We ran PBE on the (100) facet of AlAs₃GaIn in Imm2 (8.2 Å film) and found that its E_vac − E_CBM is 4.01 eV.

We ran PW91 on the (112̄0) facet of BiNaSeTe in R3m (8.7 Å film) and found that its E_vac − E_CBM is 3.56 eV.

When a 2D form of orthorhombic GeSe (2 layers) is calculated with rev-vdW-DF2, the E_vac − E_CBM is 3.70 eV. As measured, GeSe (Pnma) has an electron affinity of 4.27 eV (ionisation energy less the band gap).

When the (11-20) surface of Li2ClI in R-3m (10.0 Å film) is calculated with PBE, the E_vac − E_CBM is 2.17 eV.

When the (001) facet of rutile O₂Sn in P4₂/mnm (4.9 Å film) is calculated with r2SCAN, the E_vac − E_CBM is 5.75 eV. Experiment gives O2Sn (P42/mnm) an electron affinity of 4.8 eV.

We ran PBE on the (010) surface of SnGeSTe in Cm (8.4 Å film) and found that its E_vac − E_CBM is 3.90 eV.

We ran HSE06@PBE on the (0001) facet of SiSn in R3̄m (13.7 Å film, hydrogen-capped) and found that its E_vac − E_CBM is 3.64 eV.

We ran PBEsol on the (010) facet of AlInN₅Sc₂Y in Imm2 (6.9 Å film) and found that its E_vac − E_CBM is 3.04 eV.

We ran PBE on a neutral Al vacancy in a sheet of MgAl2H8 (44-atom cell) (remark: doubtful) and found that its E_vac − E_CBM is 4.38 eV.

When the (010) surface of NaLiO8Cl2 in Amm2 (10.2 Å film) is calculated with HSE06@PBE, the E_vac − E_CBM is 1.61 eV.

When the (112̄0) facet of Al₂AsInP₂ in P3m1 (6.0 Å film) is calculated with HSE06@PBE, the E_vac − E_CBM is 4.70 eV.

When neutral antisite tellurium on the selenium sublattice in a sheet of InSbSeTe₂ (35-atom cell) is calculated with LDA (remark: doubtful), the E_vac − E_CBM is 4.59 eV.

We ran LDA on the (010) facet of GaN₂Sc in Pmmn (6.7 Å film) and found that its E_vac − E_CBM is 3.08 eV.

We ran PBE on the (110) facet of chalcopyrite AgInS₂ (8.4 Å film) and found that its E_vac − E_CBM is 4.64 eV.

When a 2D form of MoSe₂Te₂W is calculated with HSE06@PBE, the E_vac − E_CBM is 3.23 eV.

When the (11-20) surface of SnP in P-3m1 (6.2 Å film) is calculated with BLYP, the E_vac − E_CBM is 3.92 eV.

We ran revTPSS on a 2D form of AlP and found that its E_vac − E_CBM is 2.79 eV.

We ran PBEsol on the (001) facet of HfO₄Zr in P4̄2₁m (12.9 Å film) and found that its E_vac − E_CBM is 2.13 eV.

We ran LDA on a 2D form of LaScTe₃ in P3m1 (2 layers) (remark: doubtful) and found that its E_vac − E_CBM is 4.44 eV.

When the (0001) facet of MgO₃Si ilmenite (13.7 Å film) is calculated with HSE06@PBE, the E_vac − E_CBM is 0.91 eV.

When a 2D form of AgAlCl₄ in C2/m (1 layer) is calculated with rev-vdW-DF2, the E_vac − E_CBM is 3.46 eV.

We ran PBEsol on the (10-10) surface of Al5GaN6 in P31m (14.1 Å film) and found that its E_vac − E_CBM is 2.94 eV.

We ran HSE06@PBE on the (100) facet of HInO₂ in Pmn2₁ (11.7 Å film) and found that its E_vac − E_CBM is 4.66 eV.

When the (0001) facet of alpha-quartz GeO₂ (9.4 Å film) is calculated with HSE06@PBE, the E_vac − E_CBM is 4.55 eV.

When a 2D form of S₃Sb₄Te₃ in Cm (2 layers) is calculated with PBE+D3(BJ) (remark: doubtful), the E_vac − E_CBM is 4.04 eV.

When the (0001) surface of corundum-type In2O3 in R-3c (4.9 Å film) is calculated with PBE+D3(BJ), the E_vac − E_CBM is 4.34 eV. In experiments on In2O3 (Ia-3), the electron affinity is 4.45 eV.

When a 2D form of 2H-S₂Sn in P3̄m1 (1 layer) is calculated with HSE06@PBE, the E_vac − E_CBM is 4.94 eV. Experimentally, S2Sn (P-3m1) has an electron affinity of 4.16 eV (single crystal, 300 K, slight surface contamination, possible band bending, XPS and IPES).

We ran PBE on a 2D form of AlGaSeTe (remark: doubtful) and found that its E_vac − E_CBM is 3.80 eV.

When a sheet of Zr3SeS5 is calculated with PBE, the E_vac − E_CBM is 5.24 eV.

When the (112̄0) facet of CdMgO₄Zn₂ in P3m1 (5.0 Å film) is calculated with PBEsol, the E_vac − E_CBM is 4.23 eV.

We ran r2SCAN on the (101̄0) facet of OZn (5.7 Å film) and found that its E_vac − E_CBM is 4.29 eV. When the (10-10) surface of OZn (P63mc) is measured, the electron affinity is 4.6 eV ((10-10) face).

When the (112̄0) facet of CdHgS₂ in P3m1 (4.1 Å film) is calculated with vdW-DF-cx, the E_vac − E_CBM is 4.09 eV.